First-principles data

| compound | symmetry | system | functional | result | experiment |
|---|---|---|---|---|---|
| BaNd2CoO5 | Immm | - | OFR2 | DOS within ~0.2 eV of EF 1.057 states/eV per atom; spin polarization P close to the Fermi level 85.63 %; largest atomic spin magnetic moment 2.383 Bohr magnetons | ordered moment = 3.08 μB (for Co, 1.5 K, neutron powder diffraction) |
| rhombohedral Ti-Mo compound Ti2Mo3 | No. 166 | (11-20) slab, t_film = 6.6 Å | HSE06 | DOS within ~0.2 eV of EF 0.743 states/eV per atom | - |